With optB88-vdW, we obtain for HfMoZrCN2 (Cmcm, #63) (P = 4 GPa) a computed E_gap of 0.0 eV. Calculations on Cs2KAc3Te6 (C2/m, #12) with hybrid DFT (HSE06) yield a computed E_gap of 2.6 eV. With DFT (r2SCAN), we obtain for barium orthosilicate (I4/mmm, #139) a mean high-frequency relative permittivity of 3.948, a direction-averaged n(0) of 1.987 and a birefringence (n_e − n_o) of -0.043. When Ba2SiO4 (Pnma) is measured, the refractive index is 1.83 (at 589 nm, greatest principal value, immersion). With WC, we obtain for BaZn2O3 (Immm, #71) a directionally averaged hole effective mass (harmonic mean) of 0.911 m0. With hybrid DFT (HSE06), we obtain for Sc3PdC (I4/mcm) a computed E_gap of 0.0 eV. With DFT (PBEsol), we obtain for LaLuZrGa2 (I-4m2, #119) a bulk modulus K of 72 GPa. With PBEsol+D3(BJ), we obtain for Hg2SnGeAs4 (I-4) a computed E_gap of 0.0 eV. Calculations on NaAlSnS4 (I-4, #82) with hybrid DFT (HSE06) yield a V/N of 26 Å3/atom. Calculations on Rb3Sc2AlSb3H3 (R3) with hybrid DFT (HSE06) yield a computed E_gap of 2.3 eV. With DFT (PBEsol), we obtain for Fe2Ni4MgHgN2 (I4/mmm, #139) a computed E_gap of 0.0 eV. With DFT (PBEsol), we obtain for RaMg2SeS2 (Immm, #71) a highest Γ-point phonon frequency of the simulation cell of 313.6 cm^-1 and a mixing enthalpy with respect to Immm RaMg2S3 and Immm RaMg2Se3 of -4.474 meV atom⁻¹. Calculations on La2AgCuSi2 (P-6m2, #187) with MACE-MPA-0 (machine-learned potential) yield an E_form of -0.6 eV per atom. Calculations on OsIn3 (P4_2/mnm, #136) with hybrid DFT (HSE06) yield a V/N of 23 Å3/atom. Calculations on ZrWS3Se (P3m1, #156) with r2SCAN+rVV10 yield an E_form of -1.1 eV per atom. Calculations on CuAl (P6/mmm, #191) with r2SCAN+SOC yield an electronic density of states near the Fermi level (within about 0.2 eV) of 0.265 states/eV per atom. With GFN1-xTB (tight binding), we obtain for InB3P4 (R3m, #160) (P = 10 GPa) an electronic density of states near the Fermi level (within about 0.2 eV) of 0.293 states/eV per atom. Calculations on Y2HfO3 (I4/mmm, #139) with DFT (PBEsol) (remark: without LO-TO splitting) yield a maximum zone-center phonon frequency (no LO-TO splitting) of 463 cm^-1. Calculations on Mg2Hg2SSe3 (P3m1, #156) (-3% (10-10) biaxial strain, out-of-plane dimension fixed) with DFT (PBEsol) (remark: without LO-TO splitting) yield a maximum zone-center phonon frequency (no LO-TO splitting) of 365 cm^-1. Calculations on NaSr2AcTe3Se (Pm) with DFT (r2SCAN) yield an E_form of -1.9 eV per atom. With MS1, we obtain for Au2As (Fm-3m, #225) an electronic density of states near the Fermi level (within about 0.2 eV) of 0.270 states/eV per atom and a mean Fermi velocity ⟨v_F⟩ of 8.821 10⁵ m/s. With hybrid DFT (HSE06), we obtain for Ti3NbN4 (Pm-3m, #221) a computed E_gap of 0.0 eV. Calculations on NiSnGe (F-43m, #216) with DFT (PBEsol) yield an E_form of -0.2 eV per atom. With hybrid DFT (HSE06), we obtain for TaMo4VC3 (P3m1, #156) (remark: doubtful: it includes the strain energy of another functional's geometry) an E_form of -0.3 eV per atom. Calculations on K4SiGeP4 (I222, #23) (uniaxial strain ∥ [001]: -1%) with DFT (r2SCAN) yield a V/N of 28 Å3/atom. With DFT (r2SCAN), we obtain for Pt3Ag (I4/mmm, #139) an electrical resistivity at 300 K of 23 μΩ-cm. Calculations on BaAgGaSn2 (I4mm, #107) with hybrid DFT (HSE06) yield a V/N of 27 Å3/atom. Calculations on HfTiN2Br2 (P2/m, #10) with rVV10 yield a directionally averaged hole effective mass (harmonic mean) of 0.974 m0, a polycrystalline shear modulus in the Voigt-Reuss-Hill approximation of 22.48 GPa, an E_Hill of 59.51 GPa, a highest Γ-point phonon frequency of the simulation cell of 677.3 cm^-1, a mixing enthalpy with respect to R-3m TiNBr and R-3m HfNBr of 14.09 meV atom⁻¹ and an isotropic Poisson ratio (VRH) of 0.324. Calculations on Pb2ZnSe3 (Cc, #9) (constrained to the Cd2ZnSe3 lattice) with hybrid DFT (HSE06) yield a computed E_gap of 0.9 eV. With PET-OMat-S (machine-learned potential), we obtain for V4NiZn (P4/mmm) a V/N of 13 Å3/atom. With PET-OMat-S (machine-learned potential), we obtain for BaSr2Mg (Fm-3m, #225) a softest optical mode frequency at q = 0 (negative if unstable) of 82.82 cm^-1. With RPA@r2SCAN, we obtain for AlBP2 (Cm, #8) an E_form of -0.4 eV per atom. With DFT (PBEsol), we obtain for Pt5InSi (P4/mmm, #123) an ab-plane electron-phonon resistivity at room temperature of 16.14 μΩ-cm, a phonon-limited resistivity along the c axis at room temperature of 19.79 μΩ-cm, an electron-phonon coupling parameter of 0.298 and an electronic MFP λ_e (T = 300 K) of 9.547 nm.